Calculated properties

According to DFT (PBEsol), Cd6S2Te3Se in P1 has a bulk elastic modulus of 49 GPa. According to DFT (PBEsol), trigonal C4HfSiZr2 in P3m1, no. 156 (+1.5% biaxial strain in the (11-20) plane, other dimensions held) (remark: doubtful) has a static k value of 22. According to DFT (PBEsol), monoclinic CaGa2O4 in P21/m, no. 11 has a calculated smallest direct gap of 3.414 eV. At the PET-MAD-S 1.6 (machine-learned potential) level, calcite-type BGaO3 (-0.8% uniaxial strain along [0001]) shows a V/N of 9 A^3/atom. Experimentally, unstrained BGaO3 (R-3c) has a volume of 8.53 Å³/atom (100 K, diffraction). At the DFT (r2SCAN) level, trigonal Al2GaP3 in P3m1, no. 156 (at 1 GPa) shows a unit cell dimension a of 3.851 Å, a c-axis lattice parameter of 9.428 Å, a crystal density of 2.971 g/cc, an average nearest-neighbor distance of 2.357 Å, a minimum first-shell distance around Al of 2.356 Å and a longest Al bond length in the first coordination shell of 2.363 Å. At the DFT (PBEsol) level, rhombohedral CdPbSTe in R3m, no. 160 shows an E_f of -0.4 eV atom⁻¹. At the hybrid DFT (HSE06) level, orthorhombic As4Ga2PSb3 in Imm2, no. 44 shows an E_f of 0.1 eV atom⁻¹. At the optB86b-vdW+U level, VSn3O8 in Immm shows a magnetization M of 0.1 Bohr magnetons per atom. At the PET-MAD-S 1.6 (machine-learned potential) level, hexagonal P3Ta2 in P-6m2, no. 187 (on the lattice of Mo2P3) shows a lowest optical phonon frequency at Γ (imaginary shown as negative) of 105.1 1/cm. At the HSE06+BSE level, tetragonal Cl4K2Zn in I4/mmm, no. 139 shows a lowest direct exciton binding energy of 0.876 eV, an optical gap (lowest bright exciton) of 4.236 eV and a real part of the complex refractive index at 589 nm with excitonic effects of 1.846. According to DFT (r2SCAN), monoclinic Ge2PbSi in C2/m, no. 12 (+3% uniaxial strain along [010]) (remark: without LO-TO splitting) has a top zone-centre optical mode of 370 1/cm. At the SG4 level, tetragonal Cd2HgMgTe4 in P-42m, no. 111 (at 3 GPa) shows a calculated E_gap of 0.8 eV. According to hybrid DFT (HSE06), cubic SiSr2 in Fm-3m, no. 225 (-1.6% biaxial strain in the (001) plane) has a calculated E_gap of 0.7 eV. At the DFT (r2SCAN) level, Nb2Pd3 in Immm shows a density of states within about 0.2 eV of the Fermi energy of 0.687 states/eV per atom. According to DFT (r2SCAN), Pb2Bi2STe4 in R3m (remark: doubtful: it includes the strain energy of another functional's geometry) has an E_f of -0.3 eV atom⁻¹. According to M05-2X, ZnCdHg2SeTe3 in Pmm2 has a calculated smallest direct gap of 3.027 eV. At the MACE-MPA-0 (machine-learned potential) level, tetragonal Ni5PtRh2 in I4/mmm, no. 139 shows a shear modulus (VRH average) of 96.51 GPa, a polycrystalline Young's modulus (Hill) of 252.6 GPa, a maximum zone-centre phonon frequency ω_max of the modelled cell of 254.4 1/cm, a νH of 0.308, a polycrystalline longitudinal sound velocity of 5.511 km/s and a shear sound speed (polycrystalline) of 2.900 km/s. According to DFT (PBEsol), monoclinic I3PZn3 in Pm, no. 6 (-3.6% uniaxial strain along [100], other dimensions held) has a lowest optical phonon frequency at Γ (imaginary shown as negative) of 34.88 1/cm, a one-third of the trace of the high-frequency dielectric tensor of 6.316 and a directionally averaged long-wavelength refractive index of 2.513. At the DFT (r2SCAN) level, hexagonal BNbNi in P-62m, no. 189 shows a V/N of 11 A^3/atom. Measurements on BNbNi (Cmcm) find a volume of 11.41 Å³/atom (diffraction). At the MACE-MPA-0 (machine-learned potential) level, rhombohedral CdPb2Se4Sn in R3m, no. 160 shows a bulk elastic modulus of 48 GPa. At the EAM (force field) level, Mg2TaCu in I4/mmm shows a C44 of 42.93 GPa, a νH of 0.323, a polycrystalline longitudinal sound velocity of 4.201 km/s, a shear sound speed (polycrystalline) of 2.148 km/s and a Debye temperature from elastic constants of 270.9 K. At the AM05 level, Mg2Cd2S3Te in Cmmm shows an E_f of -0.8 eV atom⁻¹. At the DFT (PBEsol) level, trigonal CdHg2S3 in P3m1, no. 156 (remark: doubtful: two programs disagree under PBEsol) shows a c-axis lattice thermal conductivity at 300 K of 1.440 W m-1 K-1. At the DFT (r2SCAN) level, orthorhombic N2ScY in Pmm2, no. 25 shows a lowest optical phonon frequency at Γ (imaginary shown as negative) of 72.26 1/cm.